DFT-r2SCAN run on Ti9C2N4 (space group No. 165) finished: bulk modulus B = 230 GPa
DFT-r2SCAN run on SrCeCu2Ge2 (space group P-3m1) finished: crystallographic density Dx = 6.45 g/cc, E_hull (compound itself excluded from the hull) = -20 meV/atom, cohesive energy per atom = 4.16 eV per atom, DOS at EF = 0.14 per eV per atom
DFT-r2SCAN run on V3WAl2C2 (space group P63/mmc) finished: modulus of rigidity = 140 GPa, Young's modulus of elasticity = 340 GPa
r2SCAN, against HSE06's band edges run on Ca3MoO6 (space group No. 148), Ag at an interstitial site (Ag_i) finished: donor depth below Ec = 0.52 eV, depth ΔE of the deepest defect level from the closer of Ec and Ev = 1.50 eV
DFT-r2SCAN run on Ta2CrB2 (space group P4/mbm) finished: elongation of the equilibrium crystal shape = 1, Wulff shape flatness = 1, largest {hkl} Wulff area fraction = 42 %, average surface energy of the equilibrium crystal shape = 3.737 J/m^2, nanoparticle formation energy (size 5 nm) = -0.399 eV per atom, sphericity Ψ of the equilibrium particle shape = 0.96
DFT-r2SCAN run on TiSi2-type TiGe2, (001) facet finished: r2SCAN molecular adsorption energy of H2O = -0.91 eV
DFT-HSE06 run on Na2SnO3 (space group No. 15) finished: calculated smallest direct band-gap energy Eg,dir = 4.45 eV, calculated band gap with SOC = 4.40 eV, crystallographic density Dx = 4.88 g/cc, E_hull (compound itself excluded from the hull) = -91 meV/atom; vs experiment: band gap 4.2 eV (powder, diffuse reflectance at room temperature)
DFT-r2SCAN run on MgZrBi (space group P4/nmm) finished: bulk modulus B = 67 GPa
DFT-HSE06 run on Sr7Pa4MoF44 (space group No. 1) finished: calculated band gap = 3.50 eV
r2SCAN+U+rVV10 run on Cu5V2O10 (space group No. 2), (01-1) facet finished: surface energy per unit area = 0.81 J/m^2
the study of a defect in HSE06 (with r2SCAN's lattice and size correction) run on Be2Sn2AsP3 (space group No. 5), Sn-site Ni (Ni_Sn) finished: min(ET − EV, EC − ET) for the deepest defect level in HSE06 = 0.62 eV
DFT-r2SCAN run on MgCo4B4 (space group No. 137) finished: formation energy per atom = -0.21 eV per atom